Computed values

DFT-PBE gives orthorhombic Li3Ag3Sn2 (space group Pmm2) (remark: without LO-TO splitting) a highest-frequency Γ mode without LO–TO splitting of 339 1/cm.
GFN1-xTB (tight binding) predicts that cubic V2C (vanadium hemicarbide) (space group Fd-3m) (remark: without LO-TO splitting) has a highest-frequency Γ mode without LO–TO splitting of 502 1/cm.
PET-OMAD-S (machine-learned potential) predicts that trigonal PdAgCuIn (space group P3m1) (remark: without LO-TO splitting) has a highest-frequency Γ mode without LO–TO splitting of 214 1/cm.
DFT-PBE gives In2AlAs3 (space group I-4m2) (-1.2% biaxial strain in the (110) plane) (remark: without LO-TO splitting) a highest-frequency Γ mode without LO–TO splitting of 335 1/cm.
DFT-PBE predicts that hexagonal Co2SeS (space group P-6m2) (remark: without LO-TO splitting) has a highest-frequency Γ mode without LO–TO splitting of 249 1/cm.
PET-OMat-S (machine-learned potential) gives orthorhombic Ta10Ge3Si3 (space group Fmm2) (remark: without LO-TO splitting) a highest-frequency Γ mode without LO–TO splitting of 381 1/cm.
DFT-PBEsol gives wurtzite beryllium monosulfide (space group P63mc) (pressurized to 20 GPa) (remark: without LO-TO splitting) a highest-frequency Γ mode without LO–TO splitting of 732 1/cm.
MACE-MPA-0 (machine-learned potential) predicts that tetragonal Na2Au (space group I4/mcm) (remark: without LO-TO splitting) has a highest-frequency Γ mode without LO–TO splitting of 152 1/cm.
MACE-MPA-0 (machine-learned potential) gives tetragonal KLaNb2O6 (space group P4/mmm) (remark: without LO-TO splitting) a highest-frequency Γ mode without LO–TO splitting of 559 1/cm.
PET-OMat-S+D3(BJ) (machine-learned potential) predicts that rhombohedral Zr3Ge3N8 (space group R3) (remark: without LO-TO splitting) has a highest-frequency Γ mode without LO–TO splitting of 798 1/cm.
SevenNet-l3i5 (machine-learned potential) predicts that cubic RbKCd2F6 (space group Fm-3m) (remark: without LO-TO splitting) has a highest-frequency Γ mode without LO–TO splitting of 476 1/cm.
MACE-MPA-0 (machine-learned potential) gives orthorhombic MgZnO2 (space group Pmn21) (uniaxial strain ∥ [010]: -3%, transverse dimensions constant) (remark: without LO-TO splitting) a highest-frequency Γ mode without LO–TO splitting of 543 1/cm.
PET-OMat-S (machine-learned potential) gives AgAuCd2Bi2 (space group R3m) (remark: without LO-TO splitting) a highest-frequency Γ mode without LO–TO splitting of 115 1/cm.
DFT-PBEsol gives LaB6 (space group Pm-3m) (remark: without LO-TO splitting) a highest-frequency Γ mode without LO–TO splitting of 1292 1/cm. Measurements on it find a highest zone-centre phonon of 1242 cm⁻¹ (A1g mode, Raman).
DFT-PBEsol gives wurtzite aluminium antimonide (space group P63mc) (+0.8% biaxial strain parallel to (0001)) (remark: without LO-TO splitting) a highest-frequency Γ mode without LO–TO splitting of 316 1/cm. As measured, unstrained AlSb (F-43m) has a highest zone-centre phonon of 319 cm⁻¹ (infrared reststrahlen reflectivity).
MACE-MPA-0 (machine-learned potential) gives hexagonal Co7Si4 (space group P-6m2) (remark: without LO-TO splitting) a highest-frequency Γ mode without LO–TO splitting of 414 1/cm.
rigid-ion Morse (force field) predicts that SrAl2TiO6 (space group I-42m) (remark: doubtful: it relaxed to a cell whose proportions differ from the given one's by over 8%; without LO-TO splitting) has a highest-frequency Γ mode without LO–TO splitting of 877 1/cm.
PW91 gives orthorhombic SiGe (space group Pmma) (under biaxial strain of +2.4% in the (100) plane, other dimensions fixed) (remark: without LO-TO splitting) a highest-frequency Γ mode without LO–TO splitting of 446 1/cm. When Si0.5Ge0.5 (diamond-type random alloy, Fd-3m) is measured, the highest zone-centre phonon is 490 cm⁻¹ (film, 300 K, Raman scattering).
MACE-MPA-0 (machine-learned potential) gives hexagonal SrSnSe3 (space group P63/mmc) (remark: without LO-TO splitting) a highest-frequency Γ mode without LO–TO splitting of 200 1/cm.
DFT-PBE gives trigonal IrCu2 (space group P-3m1) (-4.5% biaxial strain parallel to (0001)) (remark: without LO-TO splitting) a highest-frequency Γ mode without LO–TO splitting of 234 1/cm.
PET-OMat-S (machine-learned potential) predicts that tetragonal Au3In4 (space group I4/mmm) (remark: without LO-TO splitting) has a highest-frequency Γ mode without LO–TO splitting of 117 1/cm.
DFT-r2SCAN gives rhombohedral InAlO3 (space group R-3c) (remark: without LO-TO splitting) a highest-frequency Γ mode without LO–TO splitting of 724 1/cm.
PET-OMAD-S (machine-learned potential) gives elemental silicon-XII (under uniaxial strain of +1% in the [0001] direction) (remark: without LO-TO splitting) a highest-frequency Γ mode without LO–TO splitting of 483 1/cm. When unstrained Si (diamond, Fd-3m) is measured, the highest zone-centre phonon is 519.5 cm⁻¹ (Raman).
DFT-PBEsol predicts that cubic double perovskite barium yttrium niobate (remark: without LO-TO splitting) has a highest-frequency Γ mode without LO–TO splitting of 805 1/cm. Experiment gives Ba2YNbO6 (Fm-3m) a highest zone-centre phonon of 806 cm⁻¹ (powder, Raman).
DFT-PBEsol gives WMo3 (space group P2/m) (remark: without LO-TO splitting) a highest-frequency Γ mode without LO–TO splitting of 265 1/cm.
MACE-MPA-0 (machine-learned potential) predicts that cubic NaCu2 (space group Fd-3m) (with the lattice vectors of NaAg2) (remark: without LO-TO splitting) has a highest-frequency Γ mode without LO–TO splitting of 126 1/cm.
DFT-PBE gives orthorhombic PtCo2Al6 (space group Immm) (remark: without LO-TO splitting) a highest-frequency Γ mode without LO–TO splitting of 347 1/cm.
PET-OMat-S (machine-learned potential) predicts that cubic TiNbCo4 (space group F-43m) (remark: without LO-TO splitting) has a highest-frequency Γ mode without LO–TO splitting of 359 1/cm.
SevenNet-l3i5 (machine-learned potential) gives trigonal HfZrAlN3 (space group P3m1) (remark: without LO-TO splitting) a highest-frequency Γ mode without LO–TO splitting of 694 1/cm.
DFT-PBEsol gives Ga2PAs (space group P3m1) (+1.6% biaxial strain in the (0001) plane) (remark: without LO-TO splitting) a highest-frequency Γ mode without LO–TO splitting of 345 1/cm.
PET-MAD-S 1.6 (machine-learned potential) gives orthorhombic Ga3AlAs3Sb (space group Pmm2) (remark: without LO-TO splitting) a highest-frequency Γ mode without LO–TO splitting of 369 1/cm.
PET-OMat-S (machine-learned potential) predicts that orthorhombic Fe2CoPtNi4 (space group Pmmm) (remark: without LO-TO splitting) has a highest-frequency Γ mode without LO–TO splitting of 262 1/cm.